DFT results

At the PBEsol level, C substituting for N (site 2 of 3) in Ga2AlN3 in Cc (1 in 24) shows a total magnetic moment per cell of 0.972 Bohr magnetons and a maximum spin magnetic moment on a single atom of 0.309 Bohr magnetons.
At the r2SCAN level, Zr4PtCu(110) surface in P4/mmm, #123 (film thickness 7.0 Å) shows an average nearest-neighbor distance of 2.761 Å, a slab thickness between the outermost nuclei of 4.631 Å and a minimum atomic pair distance r_min of 2.708 Å.
According to PET-OMat-S (machine-learned potential), the point defect Sb_S in 1T-VS2 (1/18 substitution) (remark: doubtful: it includes the strain energy of another functional's geometry) has a substitution energy E_sub of 1.3 eV.
According to r²SCAN+SOC, Zr2Ta3C5 in C2/m, #12 has a N(E) within ~0.4 eV of EF of 0.263 states/eV per atom.
According to SCAN+rVV10, Fe5Al8 in I-43m (remark: doubtful: it includes the strain energy of another functional's geometry) has a formation enthalpy of -0.3 eV/atom.
According to PBEsol, Pd5Zn(10-10) surface in P-62m, #189 (film thickness 16.3 Å) has an E_vac − EF of 4.8 eV.
According to HISS, LaScO3(11-20) surface in P-6m2, #187 (film thickness 8.9 Å) has a calculated energy gap of 2.1 eV. Experimentally, bulk LaScO3 (Pnma) has a band gap of 6.0 eV (onset of optical conductivity).
According to r2SCAN, Sc3Se2S(100) surface in Immm, #71 (film thickness 3.7 Å) has an E_vac − EF of 3.2 eV.
At the r2SCAN level, a neutral Co vacancy (next to 5 Ga and 3 Mn) in MnCo3Ga2 in P-3m1 (36-atom cell, from the pure elements) shows an energy of formation of 0.7 eV.
According to HSE12, Fe5Pt2Pd2Ni in P4mm, #99 has a net magnetization of 1.9 μ_B/atom.
At the HSE06 level, TaNb2O6 in P42/mnm shows a N(E) within ~0.4 eV of EF of 0.220 states/eV per atom.
According to PET-OMat-S (machine-learned potential), Pb2Sn2S3Se in P4mm, #99 has a cell volume per atom of 27 Å3/atom.
At the HLE16 level, a 2D form of MgMoF6 in C2/m, #12 (1-layer slab) shows a maximum spin magnetic moment on a single atom of 1.969 Bohr magnetons.
At the r²SCAN+rVV10 level, the point defect Mo_Ta in TaCo7 in Fm-3m, #225 (1/4 substitution) (remark: doubtful) shows a N(E) within ~0.4 eV of EF of 0.818 states/eV per atom, a degree of spin polarisation around EF of -61.90 %, a total magnetic moment per cell of 37.63 Bohr magnetons and a maximum spin magnetic moment on a single atom of 2.098 Bohr magnetons.
According to PBEsol, CoNi5 in P-6m2, #187 has a second-order elastic constant C13 of 135.4 GPa, a second-order elastic constant C33 of 418.3 GPa, a second-order elastic constant C44 of 69.67 GPa, a maximum spin magnetic moment on a single atom of 1.723 Bohr magnetons, a Poisson's ratio (Hill) of 0.318 and a polycrystalline longitudinal elastic wave velocity vl of 6.204 km/s.
At the HSE06 level, MgSnSi2O6(001) surface in C2/c, #15 (film thickness 5.1 Å) shows a calculated energy gap of 5.5 eV.
According to r2SCAN, the point defect S_Se in Zr5Pb3Se in P63/mcm, #193 (1/4 substitution) has an a-axis lattice constant of 8.696 Å, a lattice parameter c of 6.108 Å, a mean dopant–neighbour distance over the 8 closest atoms of 2.749 Å and a ΔV_atom/V_atom of -0.585 %.
At the mBEEF level, MgGeAs2 in I-42d, #122 shows a calculated energy gap of 1.3 eV.
At the HSE12 level, Co substituting for Ni (9-fold site) in MgScNi in P31m (1 in 9) shows a N(E) within ~0.4 eV of EF of 0.531 states/eV per atom.
At the SCAN level, BaMoWO6 in P312 shows a N(E) within ~0.4 eV of EF of 0.259 states/eV per atom, a degree of spin polarisation around EF of 99.43 % and a maximum spin magnetic moment on a single atom of 1.572 Bohr magnetons.
According to vdW-DF3-opt1, Na3LiS4 in C222, #21 has a me* of 0.65 m₀.
At the PBEsol level, InHf3Zr2N4 in Cm, #8 shows a cell volume per atom of 14 Å3/atom.
At the HSE06 level, Se substituting for Te in ScAgTe2 in P-3m1 (12.5% Se) shows an a-axis lattice constant of 4.167 Å, a lattice parameter c of 6.922 Å, a mean dopant–neighbour distance over the 6 closest atoms of 2.911 Å and a ΔV_atom/V_atom of -1.916 %.
At the HISS level, HfZrTiPd2Ni2As4 in Pm shows a calculated energy gap between occupied and unoccupied states of 0.000 eV.
According to r2SCAN, MgLaCdIn in F-43m, #216 has a cell volume per atom of 26 Å3/atom.
According to r²SCAN+rVV10, a 2D form of ZrVTe4 in P2/m, #10 (1-layer slab) (remark: doubtful) has a N(E) within ~0.2 eV of EF of 0.362 states/eV per atom and a degree of spin polarisation around EF of 49.67 %.
At the LDA level, the point defect V_Mo (q = 0) in Y3MoC3 in Cmcm, #63 (28-atom supercell, referenced to the pure elements) (remark: doubtful: it includes the strain energy of another functional's geometry) shows an energy of formation of 5.6 eV.
At the HSE06 level, the point defect V_Ge (q = 0) (site 1 of 3) in SnGe3Si10 in R3m, #160 (42-atom supercell, referenced to the pure elements) (remark: doubtful: it includes the strain energy of another functional's geometry) shows an energy of formation of 4.0 eV.
At the PBEsol level, BaSn2Te3(010) surface in P-1, #2 (film thickness 7.0 Å) shows an ionization energy of 5.1 eV.
At the PBEsol level, a neutral Ir vacancy (site 2 of 2) in TaWIr6 in P4/mmm (32-atom cell) shows a N(E) within ~0.4 eV of EF of 0.466 states/eV per atom.
According to r2SCAN, Pt3Cu7(010) surface in C2/m, #12 (film thickness 5.6 Å) has a specific surface energy of 1.9 J/m2.
At the PBEsol level, NbO-type WN(110) surface (film thickness 6.7 Å) shows a N(E) within ~0.2 eV of EF of 0.556 states/eV per atom.